- Sr2CuF6 (Cmce), +1% uniaxial strain along [100]: r2SCAN meta-GGA magnetic moment 0.11 μB/atom
- USbSe (P4/nmm, No. 129): DFT (PBEsol) magnetic moment 0.87 μB/atom [experiment: saturation moment per atom 0.56 μB (5 K, spontaneous moment from easy-axis magnetisation)]